{"compound": "rock-salt TiC", "system": "-1.5% uniaxial strain along [001]", "method": "DFT-r2SCAN", "volume [Å3/atom]": 10, "experiment": "unstrained TiC (Fm-3m): volume = 10.13 Å³/atom (diffraction)"}
{"compound": "Si7 Sn3", "space_group": "I-4m2", "system": "at 0.5 GPa", "method": "DFT-HSE06", "volume [Å3/atom]": 24}
{"compound": "LiTlTiF6", "space_group": "P312", "method": "DFT-PBEsol", "volume [Å3/atom]": 16}
{"compound": "Ga1 In2 Na3 O6", "space_group": "P-31m", "system": "-2% uniaxial strain along [0001]", "method": "MACE-MPA-0 (machine-learned potential)", "volume [Å3/atom]": 12}
{"compound": "LaRhAs", "space_group": "I41md", "system": "-0.75% biaxial strain in the (001) plane", "method": "PET-OMat-S (machine-learned potential)", "volume [Å3/atom]": 22, "experiment": "unstrained LaRhAs (I41md): volume = 21.84 Å³/atom (diffraction)"}
{"compound": "La1 O6 Pb1 Sb1", "space_group": "P312", "system": "-1% biaxial strain in the (11-20) plane", "method": "SCAN", "volume [Å3/atom]": 15}
{"compound": "α-Ca", "method": "DFT-PBEsol", "volume [Å3/atom]": 41, "experiment": "volume = 43.93 Å³/atom (298 K, diffraction)"}
{"compound": "Au1 Bi1 O1 Te1", "space_group": "Cmme", "system": "at 1.5 GPa", "method": "DFT-r2SCAN", "volume [Å3/atom]": 21}
{"compound": "InAlP2", "space_group": "P-4m2", "system": "at 1.5 GPa", "method": "GFN1-xTB (tight binding)", "volume [Å3/atom]": 23}
{"compound": "BaSi2", "space_group": "P4332", "system": "+1% uniaxial strain along [001]", "method": "DFT-HSE06", "volume [Å3/atom]": 25, "experiment": "unstrained BaSi2 (P-3m1): volume = 25.20 Å³/atom (diffraction)"}
{"compound": "Ga2 S1 Te2", "space_group": "Imm2", "method": "WC", "volume [Å3/atom]": 28}
{"compound": "TiSiO4", "space_group": "I41/a", "method": "DFT-HSE06", "volume [Å3/atom]": 9}
{"compound": "Al1 As3 Ga2", "space_group": "Cmc21", "method": "DFT-PBEsol", "volume [Å3/atom]": 23}
{"compound": "InBiS2", "space_group": "P2/c", "method": "PET-OMat-S (machine-learned potential)", "volume [Å3/atom]": 26}
{"compound": "In1 S3 Sb1", "space_group": "Cmc21", "system": "-1.2% uniaxial strain along [010]", "method": "r2SCAN+D3(BJ)-ATM", "volume [Å3/atom]": 24}
{"compound": "La1 Sb1 Sc1", "space_group": "P4/nmm", "method": "BEEF-vdW", "volume [Å3/atom]": 29}
{"compound": "Cd3 Se4 Zn1", "space_group": "R3m", "system": "at 2 GPa", "method": "PET-OMat-S+D3(BJ) (machine-learned potential)", "volume [Å3/atom]": 26}
{"compound": "Ba3Sc2Cu2O5S2", "space_group": "I4/mmm", "system": "-1.5% uniaxial strain along [001]", "method": "DFT-r2SCAN", "volume [Å3/atom]": 17}
{"compound": "Cd1 Mg1 S1 Se1", "space_group": "P3m1", "system": "at 2 GPa", "method": "DFT-HSE06", "volume [Å3/atom]": 25}
{"compound": "Al5As2Bi3", "space_group": "R3m", "method": "DFT-r2SCAN", "volume [Å3/atom]": 28}
{"compound": "As2 Ba1 Pd1", "space_group": "Cmcm", "method": "DFT-r2SCAN", "volume [Å3/atom]": 24}
{"compound": "Cd3ZnTe4", "space_group": "P-4m2", "method": "Stillinger-Weber (force field)", "volume [Å3/atom]": 32}
{"compound": "Ge1 Pb1 Si6", "space_group": "R3m", "method": "AM05", "volume [Å3/atom]": 23}
{"compound": "Y3InO", "space_group": "Pm-3m", "method": "MACE-MPA-0 (machine-learned potential)", "volume [Å3/atom]": 22}
{"compound": "Br1 Cl1 Cs2 I2 Mg1", "space_group": "Immm", "method": "r2SCAN+D4", "volume [Å3/atom]": 38}
{"compound": "S5 Sn4", "space_group": "I4/m", "method": "r2SCAN+D3(BJ)", "volume [Å3/atom]": 24}
{"compound": "Ge2 S1 Te1", "space_group": "R3m", "system": "at 6 GPa", "method": "DFT (LDA)", "volume [Å3/atom]": 20}
{"compound": "TiRu2Al3", "space_group": "P4/mmm", "method": "DFT-PBEsol", "volume [Å3/atom]": 14}
{"compound": "Cu4MnSe4", "space_group": "I-42m", "system": "at 4 GPa", "method": "N12", "volume [Å3/atom]": 18}
{"compound": "Ag1 C3 Cu2 N3 S3", "space_group": "Cm", "method": "PET-OMAD-S (machine-learned potential)", "volume [Å3/atom]": 18}
{"compound": "Ge2 Pb1 Te3", "space_group": "Cm", "method": "rev-vdW-DF2", "volume [Å3/atom]": 32}
{"compound": "Li2 N2 Sn1", "space_group": "P-3m1", "method": "DFT-PBEsol", "volume [Å3/atom]": 10}